Calculations on Cd replacing Ga (Cd_{Ga}) (next to 4 N) in Ga₄N₂PAs (P3m1, no. 156) (25% Cd substitution) with PBE yield an average DOS within approximately ±0.4 eV of the Fermi level of 0.240 states/eV per atom.
Calculations on BiSbSTe2 (R3m) with r²SCAN+rVV10 yield an effective mass of electrons of 0.24 m0.
Calculations on the ordered AlAs₀.₅Sb₀.₅ (112̄0) surface (P3m1, no. 156) (6.3 Å thick layer) with HSE06@PBE yield an E_vac − E_CBM of 4.3 eV.
Calculations on Te replacing Sb (Te_{Sb}) in Ga₃PAsSb (P3m1, no. 156) (substituted fraction x = 1/4) with PBEsol yield a substitutional energy of 0.2 eV.
With PET-MAD-S 1.6+D3(BJ) (machine-learned potential), we obtain for MoSeTe (Pmn21) an atomic volume of 24 Å^3/atom.
Calculations on H₄MnO₂Cl₂ (C2/m, no. 12) with HSE06 yield a largest local spin magnetic moment μ_spin of 4.604 μ_B.
Calculations on Ni2InSb (Pmn21) with MACE-MPA-0 (machine-learned potential) yield a K_0 of 93 GPa.
Calculations on Se substituting for Cl in K2ClBr (R-3m) (1 in 7) with LAK yield a total spin moment m_s of the cell of 1 μ_B and a largest local spin magnetic moment μ_spin of 0.526 μ_B.
Calculations on Sb replacing Te (Sb_{Te}) (next to 3 Mo) in TiMoTe₄ (titanium molybdenum telluride) (P6̄m2, no. 187) (6.25% Sb substitution) with rev-vdW-DF2 yield an average DOS within approximately ±0.4 eV of the Fermi level of 0.566 states/eV per atom.
With PBEsol, we obtain for ordered MgSn₀.₅Si₀.₅O₃ (R3, no. 146) (remark: doubtful) a reciprocal of the direction-averaged inverse hole effective mass of 2.078 m0.
Calculations on a neutral O vacancy (V_{O}) (next to 1 Ga and 3 Sc) in ScGa₃O₆ (scandium gallium oxide) (P3̄m1, no. 164) (30-atom cell, μ_i = μ_i(pure element)) with SevenNet-0 (machine-learned potential) yield a defect formation energy of 5.2 eV.
With RPBE, we obtain for P substituting for S in wurtzite ZnS (P63mc) (1 in 18) (remark: doubtful: it includes the strain energy of another functional's geometry) a substitutional energy of 2.3 eV.
Calculations on the Ti₂CSi (100) surface (P2₁/m, no. 11) (9.3 Å thick layer) with PET-OMAD-S (machine-learned potential) yield a surface formation energy of 1.5 J/m2.
Calculations on α-GeTe (R3m, no. 160) with HSE06@PBE yield a calculated lowest direct band-gap energy E_dir of 0.762 eV.
Calculations on the (111) face of Fe₃Ge (iron germanide) (Pm3̄m, no. 221) (10.5 Å thick layer) with r2SCAN yield an average DOS within approximately ±0.2 eV of the Fermi level of 0.718 states/eV per atom, a spin polarisation in the vicinity of the Fermi level of -26.25 % and a largest local spin magnetic moment μ_spin of 2.811 μ_B.
Calculations on Co replacing Cu (Co_{Cu}) in NaCuSe (sodium copper selenide) (P4/nmm, no. 129) (substituted fraction x = 1/8) with MACE-MPA-0 (machine-learned potential) yield a substitutional energy of 1.0 eV.
Calculations on a neutral Ge vacancy (V_{Ge}) (site 12 of 13) in ordered Ge₀.₈₁₂₅Si₀.₁₈₇₅ (Cm, no. 8) (32-atom supercell, Ge-rich conditions) with revPBE (remark: doubtful: it includes the strain energy of another functional's geometry) yield a defect formation energy of 1.8 eV.
With PBE0@PBE, we obtain for a nanosheet of In₃AlGa₂S₃Se₃ a calculated energy gap of 3.4 eV.
With PBEsol, we obtain for the (112̄0) face of Ir-Al compound IrAl₃ (P6₃/mmc, no. 194) (10.7 Å thick layer) an E_vac − E_F of 4.6 eV.
With PBEsol, we obtain for CrB₄ (chromium boride) (Pnnm, no. 58) an atomic volume of 7 Å^3/atom. When CrB4 (Immm) is measured, the volume is 7.48 Å³/atom (293 K, diffraction).
With LDA, we obtain for a nanosheet of B₂O₃ (R3̄c, no. 167) (1-layer slab) an E_vac − E_VBM of 7.4 eV.
Calculations on Sb substituting for Ge in Si4GeC3 (Cmm2) (under -3% of biaxial strain in the (110) plane (on the ordered crystal's own axes), 1 in 4) with PBE yield an a of 6.442 Å, a unit-cell edge length b of 6.809 Å, a cell length c of 4.555 Å, a mean dopant-site bond length (CN = 4) of 2.345 Å and an atomic volume change ΔΩ/Ω_0 of 0.839 %.
With PBE, we obtain for Sn substituting for In in a sheet of InSe (1 in 24) (remark: doubtful) a total spin moment m_s of the cell of 0.500 μ_B and a largest local spin magnetic moment μ_spin of 0.104 μ_B.
Calculations on the (001) face of Mo-Al compound MoAl₁₂ (Im3̄, no. 204) (7.5 Å thick layer) with PBE yield an average DOS within approximately ±0.2 eV of the Fermi level of 0.389 states/eV per atom.